DFT results

## SmPt3Zn2 [P6/mmm], neutral Pt vacancy
r²SCAN with the RPA's correction results
platinum vacancy energy E_vac with the random-phase approximation (RPA) correction: 2.17 eV

## (111)-oriented Ga1 Ho5 Tl2 surface [#140]
r2SCAN results
work function: 3.4 eV

## scheelite-type lead tungsten oxide [#88]
r2SCAN results
volume: 15 Å^3/atom
experiment: volume 15.28 Å³/atom (diffraction)

## (103)-oriented S2 Sc3 Se1 surface [#71]
r²SCAN+rVV10 results
work function: 2.9 eV

## Bi2 O5 Ti1 [#36]
HSE06 results
calculated energy band gap: 4.0 eV

## La1 O64 Sc15 Ta16 [#5]
r2SCAN results
D_calc: 6.95 g/cm^3
ΔE vs. competing phases: 11 meV per atom
cohesive energy: 7.36 eV atom⁻¹

## Ga15IrSe40 [P1]
r²SCAN+rVV10 results
calculated energy band gap: 1.2 eV

## LaIr2P [P6222]
r2SCAN results
D_calc: 12.23 g/cm^3
ΔE vs. competing phases: -58 meV per atom
cohesive energy: 6.49 eV atom⁻¹
D(E_F): 0.25 per eV per atom

## Hg1 Mg2 Se3 [#36]
G0W0@r²SCAN (with r²SCAN's spin-orbit coupling added) results
calculated smallest direct gap from G0W0 with spin-orbit coupling: 2.71 eV
calculated difference between the direct and fundamental band gaps (G0W0+SOC): 0.00 eV

## N6 Ti5 Zn1 [#12]
r²SCAN+rVV10 results
enthalpy of formation: -1.7 eV atom⁻¹

## Ca1 N1 Sr1 [#160]
r2SCAN results
B_0: 31 GPa

## palladium diarsenide (PdAs2) [#205]
r²SCAN+rVV10 results
D_calc: 7.86 g/cm^3
ΔE vs. competing phases: -111 meV per atom
cohesive energy: 3.88 eV atom⁻¹
D(E_F): 0.14 per eV per atom
experiment: density 7.935 g/cm³ (pyrite, 298 K)

## CaCuIn2 [Cmcm], (130) surface
PBEsol results
work function: 3.6 eV

## Ga1 Ge1 Se1 [#166], scheme: MBD-FI, parts: layers
HSE06 without dispersion (on r²SCAN+rVV10's structures) results
exfoliation energy (HSE06, no vdW correction): -1.4 meV/Å^2

## MgSn(BO3)2 [R-3], (10-14) surface
r2SCAN results
γ_surf: 1.1 J/m²

## Mn2SiO4 [Pnma], neutral Mn vacancy, Mn-rich
r²SCAN+U results
formation enthalpy: 3.9 eV